In the lab, AlH3 (Pnnm) shows a volume of 9.52 Å³/atom (293 K, diffraction). With revPBE+D3, we obtain for alpha-aluminum trihydride a V/N of 7.7 Å³/atom.
Experiment gives SrSO4 (Pnma) a volume of 12.79 Å³/atom (diffraction). Calculations on celestine (strontium sulphate) with PBE yield a V/N of 13.4 Å³/atom.
Experiment gives MnNi (P4/mmm) a volume of 11.89 Å³/atom (diffraction). Calculations on MnNi (P4/mmm) with BLYP yield a V/N of 12.2 Å³/atom.
Calculations on defect chalcopyrite zinc selenogallate with rVV10 yield a V/N of 25.1 Å³/atom.
Calculations on EuZn₂P₂ (P3̄m1) with BLYP yield a V/N of 21.3 Å³/atom.
Experiment gives FeWO4 (P2/c) a volume of 11.25 Å³/atom (diffraction). Calculations on ferberite (FeWO4) (P2/c) with HSEsol yield a V/N of 10.9 Å³/atom.
When Cr23C6 (Fm-3m) is measured, the volume is 10.41 Å³/atom (diffraction). With optB86b-vdW, we obtain for Cr23C6 (Fm-3m) a V/N of 9.9 Å³/atom.
In the lab, Ba2YInTe5 (Cmc21) shows a volume of 35.49 Å³/atom (153 K, diffraction). Calculations on Ba2YInTe5 (Cmc21) with vdW-DF3-opt2 yield a V/N of 35.7 Å³/atom.